Within PET-OMat-S (machine-learned potential), ordered InAs$_{0.8}$Sb$_{0.2}$ (#82) is found to have a volume per atom of 30.9 A^3/atom. Within r²SCAN, Al$_{2}$NP (#26) is found to have a calculated min. direct gap of 1.163 eV. B$_{4}$N$_{3}$As (#156) (+1.2% biaxial strain in the (0001) plane) was studied in PET-MAD-S 1.6 (machine-learned potential), where its volume per atom equals 7.6 A^3/atom. In the lab, unstrained HgTe (F-43m) shows a volume of 34.01 Å³/atom (diffraction). HgTe (mercury telluride) (#216) (-1.2% biaxial strain in the (001) plane) was studied in LAK, where its volume per atom equals 37.7 A^3/atom. Within SevenNet-0 (machine-learned potential), ordered Rb$_{0.5}$K$_{0.5}$H (#160) is found to have a volume per atom of 26.0 A^3/atom. Within r²SCAN, Ag$_{2}$Au$_{2}$Al (#12) is found to have an electronic density of states near the Fermi level (within about 0.4 eV) of 0.250 states/eV per atom and a maximum phonon frequency at Γ (simulation cell) of 223.6 cm-1. Experiment gives MoO3 (Pnma) an optical gap of 3.1 eV (commercial sample, approximate, optical absorption edge). MoO$_{3}$ (molybdenum trioxide) (#173) was studied in PBEsol, where its calculated band gap equals 2.15 eV. Within TPSS, ZrTiZnIn (#99) is found to have a heat of formation of -0.24 eV atom⁻¹. Within r²SCAN, Mg$_{3}$Ga (#221) is found to have a room-temperature resistivity of 8.1 μΩ cm. PrMn$_{2}$SiGe (#63) was studied in MS1 (remark: doubtful: it includes the strain energy of another functional's geometry), where its excess enthalpy over a mechanical mixture of I4/mmm PrMn$_{2}$Si$_{2}$ and I4/mmm PrMn$_{2}$Ge$_{2}$ equals 9.969 meV/atom. LaAlWO6 (P312) was studied in PBEsol, where its calculated min. direct gap equals 3.098 eV. LiHfPtGa (F-43m) was studied in PBEsol, where its reciprocal of the direction-averaged inverse hole effective mass equals 0.608 m_e, its G$_{VRH}$ equals 72.46 GPa, its E$_{VRH}$ equals 187.0 GPa, its elastic constant C$_{11}$ equals 200.8 GPa and its elastic constant C$_{12}$ equals 122.7 GPa.